First-principles data

PBEsol predicts that ZrGeO4 in P4/mmm has a calculated band-gap energy of 0.00 eV.

As measured, SiO2 (C2/c) has a volume of 11.39 Å³/atom (diffraction). MACE-MPA-0 (machine-learned potential) predicts that coesite (SiO2) in C2/c has a volume of 11.9 A^3/atom.

PBEsol gives LaScAlN3 in P3m1, #156 a volume of 12.2 A^3/atom.

r2SCAN gives Ba2SrCrO5 in I4/mcm, #140 a magnetic moment per atom of 0.00 Bohr magnetons per atom.

LDA gives InGa5As3P3 in P3m1 a volume of 21.6 A^3/atom.

PBE gives Li2Au in I4/mcm, #140 a density of states within about 0.2 eV of the Fermi energy of 0.293 states/eV per atom.

MACE-MPA-0 (machine-learned potential) predicts that KAg3O2 in P-3m1 has a volume of 23.5 A^3/atom.

r2SCAN gives InAlN2 in P3m1 a hole effective mass m_h* harmonically averaged over directions of 0.520 m_0.

In the lab, Ag0.5Al2.5S4 (alloy, spinel, Fd-3m) shows a density of 3.26 g/cm³ (X-ray density). PBE gives AgAl5S8 in F-43m a mass density of 3.134 g cm⁻³, an average distance from each atom to its closest neighbor of 2.362 Å, a unit cell dimension a of 10.19 Å and a ⟨d⟩ from the Ag site to its 4 NNs of 2.414 Å.

SevenNet-l3i5 (machine-learned potential) predicts that ordered Sn0.2Si0.8C in P3m1, #156 (+3% uniaxial strain along [1-100]) has a strain energy E_s of 9.477 meV atom⁻¹ and a longitudinal stress in uniaxial tension (+) or compression (−) of 8.821 GPa.

PBE predicts that ordered Sn0.1Si0.4Ge0.5 in Imm2, #44 (+4.5% shear strain between [001] and [100]) has an average distance from each atom to its closest neighbor of 2.435 Å, a d_min(Si–first shell) of 2.415 Å and a maximum first-shell Si–neighbour separation r_max of 2.483 Å.

PBE+U gives Na2PdMnF7 in Imma, #74 a unit cell dimension a of 7.708 Å, a lattice constant b of 10.77 Å and a length of lattice vector c of 7.511 Å.

PBE+D3(BJ) gives ordered W0.5Mo0.5S0.25Se1.75 in P3m1, #156 (-2.4% biaxial strain in the (0001) plane, other dimensions held) an electron effective mass m* of 0.51 m_0.

PBEsol gives Zn3S2Se in P-3m1 a calculated band-gap energy of 0.00 eV.

HSE06 predicts that CdTiBi2 in R3m, #160 (on the lattice of CdTiSb2) has a calculated minimum direct band gap of 0.638 eV.

PBEsol predicts that a sheet of GeBiSbTe4 (remark: doubtful) has an E_vac − E_CBM of 4.23 eV.

PET-MAD-S 1.6 (machine-learned potential) predicts that Sc2AlBiO6 in R3, #146 (-2% biaxial strain in the (0001) plane) has a strain energy E_s of 11.52 meV atom⁻¹ and an average in-plane stress (tensile positive) of -8.058 GPa.

PET-MAD-S 1.6 (machine-learned potential) predicts that AuBiSn2 in P-3m1 has a bulk modulus K of 65 GPa.

PBE+D3(BJ) gives 2H-SnS2 in P-3m1 (-3.6% uniaxial strain along [1-100], other dimensions held) a strain energy E_s of 12.30 meV atom⁻¹ and a longitudinal stress in uniaxial tension (+) or compression (−) of -5.014 GPa.

MACE-MPA-0 (machine-learned potential) predicts that ordered W2Ga0.5Al0.5C in P-6m2, #187 has a bulk modulus K of 217 GPa.

PBE predicts that ordered W0.5Mo0.5CoAl2 in Pmm2, #25 (-0.5% biaxial strain in the (001) plane) (remark: not the ground state) has a density of states within about 0.2 eV of the Fermi energy of 0.784 states/eV per atom, a degree of spin polarisation around E_F of 6.90 %, a largest local magnetic moment (spin contribution) of 0.954 μ_B, a strain energy E_s of 0.592 meV atom⁻¹ and an average in-plane stress (tensile positive) of -1.389 GPa.

PBE predicts that ordered Hf0.5Zr0.5N in P4/mmm, #123 (-0.8% biaxial strain in the (001) plane) (remark: without LO-TO splitting) has a highest-frequency Γ mode without LO–TO splitting of 509 cm^-1.

r2SCAN gives ordered NaTa0.5Nb0.5O3 in P4/mmm, #123 (remark: doubtful) a hole effective mass m_h* harmonically averaged over directions of 1.643 m_0.

PBEsol predicts that GaAlSe3 in Cm, #8 has a formation energy from the elements of -0.62 eV/atom.

PBEsol gives CoCdB2 in Amm2, #38 a density of states within about 0.2 eV of the Fermi energy of 0.546 states/eV per atom and a Fermi velocity averaged over the Fermi surface of 2.968 10⁵ m/s.

PBEsol gives YRe2SiC in Cmcm, #63 (+1.5% uniaxial strain along [001]) a density of states within about 0.2 eV of the Fermi energy of 0.472 states/eV per atom, a strain energy E_s of 2.422 meV atom⁻¹ and a longitudinal stress in uniaxial tension (+) or compression (−) of 3.490 GPa.

vdW-DF-C09 predicts that TaWO4 in I-4m2, #119 has a formation energy from the elements of -2.46 eV/atom.

vdW-DF-cx predicts that Ag5CdSn2 in Pmm2, #25 (+1% uniaxial strain along [100]) has a volume of 19.0 A^3/atom.

In the lab, CaFCl (P4/nmm) shows a = 3.89, c = 6.81 Å (rorisite). PBEsol gives rorisite (CaFCl) a mass density of 3.135 g cm⁻³, an average distance from each atom to its closest neighbor of 2.535 Å, a unit cell dimension a of 3.852 Å, a length of lattice vector c of 6.751 Å and a ⟨d⟩ from the Ca site to its 4 NNs of 2.336 Å.

r2SCAN predicts that spinel CuRh2Se4 (+1.6% biaxial strain in the (001) plane) has a volume of 19.8 A^3/atom.

PBE predicts that NaY2ScS4 in C2/m, #12 (+3% uniaxial strain along [010], other dimensions held) has a strain energy E_s of 7.321 meV atom⁻¹ and a longitudinal stress in uniaxial tension (+) or compression (−) of 3.694 GPa.

RPBE gives a free-standing 2D crystal of MnBi2Te4 an ionisation energy of 4.79 eV.